DFT results

r2SCAN run on V₄AlB₅ in Amm2, at 4.5 GPa finished: atomic volume = 9 A^3/atom
r2SCAN run on IrSn₂ in Fm3̄m, +0.75% biaxial strain in the (110) plane finished: atomic volume = 22 A^3/atom [experiment: unstrained IrSn2 (Fm-3m): volume 21.22 Å³/atom (diffraction)]
HSE06 run on Ba₃Cu₆SiGe₂ in C2/m, +0.75% biaxial strain in the (001) plane finished: atomic volume = 22 A^3/atom
LDA run on Zr₃Al₂ in P4/mbm, at 10 GPa finished: atomic volume = 18 A^3/atom
PET-OMat-S (machine-learned potential) run on Sr₂Ti₂Sb₂OF₂ in I4/mmm, +2.25% biaxial strain in the (001) plane finished: atomic volume = 20 A^3/atom
PET-MAD-S 1.6+D3(BJ) (machine-learned potential) run on Sc₃Ga₂N₅ in I4̄m2 finished: atomic volume = 13 A^3/atom
r2SCAN run on La4Ru4AlGa in C2, -1.2% biaxial strain in the (100) plane finished: atomic volume = 22 A^3/atom
r2SCAN run on Pb3HgSSe3 in Cm finished: atomic volume = 29 A^3/atom
r2SCAN run on Y₂Mn₂Ga₂C in C2/m finished: atomic volume = 18 A^3/atom
r²SCAN+D3(BJ) run on MgGeO₃ (magnesium metagermanate) in P2₁/m, +3% uniaxial strain along [010] finished: atomic volume = 12 A^3/atom [experiment: unstrained MgGeO3 (C2/c): volume 10.88 Å³/atom (293 K, diffraction)]
r2SCAN run on PbS (lead sulfide) in Amm2, +0.5% biaxial strain in the (001) plane finished: atomic volume = 31 A^3/atom [experiment: unstrained PbS (Fm-3m): volume 25.86 Å³/atom (120 K, diffraction)]
PBEsol run on CaCrF₅ in Immm (remark: doubtful: it relaxed to a cell whose proportions differ from the given one's by over 8%) finished: atomic volume = 14 A^3/atom [experiment: CaCrF5 (C2/c): volume 14.11 Å³/atom (diffraction)]
PBEsol run on YTaN₂O in Ima2 finished: atomic volume = 12 A^3/atom
PET-OMAD-S+D3(BJ) (machine-learned potential) run on Hg₆ZnCd₅Se₄Te₈ in Fmm2 finished: atomic volume = 31 A^3/atom
HSE06 run on BaAg₂SiSe₂Te₂ in Fmm2, +2% uniaxial strain along [001] finished: atomic volume = 30 A^3/atom
SOGGA run on Hf4Ti2SiGe3 in Amm2, +1.2% uniaxial strain along [100] finished: atomic volume = 17 A^3/atom
PET-MAD-S 1.6+D3(BJ) (machine-learned potential) run on Na₂CaHfTe₄ in P2/m, +2% biaxial strain in the (010) plane finished: atomic volume = 30 A^3/atom
PET-OMat-S+D3(BJ) (machine-learned potential) run on C₄H₃N₃ in Pc, at 6 GPa finished: atomic volume = 8 A^3/atom [experiment: C4H3N3 (Pc) at ambient pressure: volume 10.74 Å³/atom (158 K, diffraction)]
PBEsol run on CaMn₂Sb₂ in P3̄m1 (remark: not the ground state; doubtful) finished: atomic volume = 23 A^3/atom
SevenNet-0+D3(BJ) (machine-learned potential) run on C4H12CuN2O4 in P21/c finished: atomic volume = 8 A^3/atom [experiment: volume 8.71 Å³/atom (295 K, diffraction)]
r²SCAN+D3(BJ) run on C4N5Se3 in P-1 finished: atomic volume = 15 A^3/atom
PBEsol run on V₃Mo₄ in I4/mmm finished: atomic volume = 14 A^3/atom
rVV10 run on CoSnBi in R3̄m finished: atomic volume = 23 A^3/atom
PBEsol run on MnCo₃Al₂ in P3̄m1 finished: atomic volume = 11 A^3/atom
PBEsol run on TiCo6Ge6 in P6/mmm, -2% uniaxial strain along [11-20] finished: atomic volume = 12 A^3/atom
LDA run on In4GeSb2Te in I-42m finished: atomic volume = 33 A^3/atom
r2SCAN run on Fe₂Pd₃Pt₂Ni in Amm2, -1.5% uniaxial strain along [010] finished: atomic volume = 14 A^3/atom
PET-OMat-S (machine-learned potential) run on Fe₅BGe₂ in I4/mcm finished: atomic volume = 11 A^3/atom
r²SCAN+D3(BJ) run on MnS₂ (manganese disulfide) in Fmm2 finished: atomic volume = 18 A^3/atom [experiment: MnS2 (Pa-3): volume 18.76 Å³/atom (diffraction)]
HSE06 run on Cd₂HfTiO₆ in R3, +3% uniaxial strain along [0001] finished: atomic volume = 13 A^3/atom
PBEsol run on CuYS₂ in P4̄m2 finished: atomic volume = 22 A^3/atom [experiment: CuYS2 (Pnma): volume 21.06 Å³/atom (diffraction)]
LDA run on CClN in P4/nmm finished: atomic volume = 18 A^3/atom [experiment: CClN (Pmmn): volume 21.63 Å³/atom (diffraction)]